{"formula": "CaCuF4", "sg": "I4/mcm, No. 140", "case": "S atom occupying a F lattice site, 1 in 16", "xc": "DFT-PBE", "a [Å]": 5.577, "unit-cell parameter c [Å]": 10.57, "d_avg (doped site to nearest atom) [Å]": 2.136, "change in average atomic volume [%]": 4.233}
{"formula": "KAg3Se2", "sg": "C2/m", "xc": "DFT-PBE", "a [Å]": 16.70, "b-axis length [Å]": 4.421, "unit-cell parameter c [Å]": 8.951, "measured": "a = 16.61, b = 4.384, c = 8.759 Å (crystal structure determination, on the paper's own axes)"}
{"formula": "TiMoS4", "sg": "P-6m2, No. 187", "case": "vanadium atom occupying a Mo lattice site, 1 in 4", "xc": "PBE+D3(BJ)", "a [Å]": 3.226, "unit-cell parameter c [Å]": 11.71, "mean dopant-site bond length (CN = 6) [Å]": 2.363, "change in average atomic volume [%]": -0.854}
{"formula": "ScInAlN3", "sg": "P3m1", "case": "under -1.5% of biaxial strain in the (0001) plane", "xc": "DFT-PBEsol", "a [Å]": 3.075, "unit-cell parameter c [Å]": 7.652}
{"formula": "TiSn3O8", "sg": "C222, No. 21", "case": "Sb atom occupying a Sn lattice site (site 2 of 2), 11.1% Sb", "xc": "DFT-PBE", "a [Å]": 5.623, "b-axis length [Å]": 10.42, "unit-cell parameter c [Å]": 5.629, "mean dopant-site bond length (CN = 6) [Å]": 2.074, "change in average atomic volume [%]": 0.942}
{"formula": "ordered WS1.25Se0.75", "sg": "P3m1, No. 156", "case": "vanadium atom occupying a W lattice site (site 2 of 4), 1 in 12", "xc": "PBE+D3(BJ)", "a [Å]": 3.201, "unit-cell parameter c [Å]": 24.59, "mean dopant-site bond length (CN = 6) [Å]": 2.413, "change in average atomic volume [%]": -0.422}
{"formula": "ordered AlSe0.75S0.25", "sg": "Cm, No. 8", "xc": "r2SCAN+D3(BJ)", "a [Å]": 16.43, "b-axis length [Å]": 3.693, "unit-cell parameter c [Å]": 6.394}
{"formula": "Sn4S5Se2Te", "sg": "Cm", "case": "I substituting for Se, 1 in 4", "xc": "DFT-PBE", "a [Å]": 13.19, "b-axis length [Å]": 7.722, "unit-cell parameter c [Å]": 7.743, "mean dopant-site bond length (CN = 3) [Å]": 3.118, "change in average atomic volume [%]": 2.112}